Calculated properties

Calculations on cubic FeLa2MnO6 (No. 225) with HSE06 yield a largest local spin magnetic moment μ_spin of 3.623 μB. With SevenNet-0 (machine-learned potential), we obtain for orthorhombic ordered Cd0.5Hg0.5Se0.25S0.25Te0.5 (No. 25) a V/N of 32 A^3/atom. Calculations on tetragonal Al2As4BGa (No. 111) (under biaxial strain of -1.2% in the (001) plane) with LDA yield an electron band mass of 0.24 m0. With WC, we obtain for orthorhombic Cs2MnS2 (No. 72) (uniaxial strain ∥ [001]: +0.75%) a theoretical E_gap of 1.1 eV. Calculations on cubic CaGeO6Ti2 (No. 225) (P = 3 GPa) with optB88-vdW yield an electron band mass of 0.56 m0. Calculations on orthorhombic ordered Mg0.6Cd0.4O (No. 71) (under biaxial strain of +2% in the (001) plane) with LDA yield a V/N of 11 A^3/atom. With PBE, we obtain for B2 AuMg (P = 4 GPa) a density of states N(E) averaged over approximately E_F ± 0.2 eV of 0.270 states/eV per atom and an average Fermi velocity of 13.06 10⁵ m/s. With HSE06@PBE, we obtain for rhombohedral BBe2F2KO3 (No. 155) (uniaxial strain ∥ [11-20]: +0.8%) a theoretical smallest direct gap of 8.032 eV. Experimentally, unstrained BBe2F2KO3 (R32) has an optical gap of 8.43 eV (UV absorption edge). Calculations on rhombohedral C2HfTa (No. 166) with rSCAN yield a V/N of 12 A^3/atom. Calculations on tetragonal aluminum tantalate (No. 141) with MACE-MPA-0 (machine-learned potential) yield a bulk elastic modulus of 236 GPa. Calculations on tetragonal ordered Sc0.5In0.5N (No. 123) (uniaxial strain ∥ [001]: +1%) with SevenNet-0 (machine-learned potential) yield a wavenumber of the lowest-lying optical phonon at the Brillouin zone centre (negative if imaginary) of 153.2 cm-1. With PBE, we obtain for LuY2O4Cl (P4/mmm) a theoretical smallest direct gap of 2.209 eV.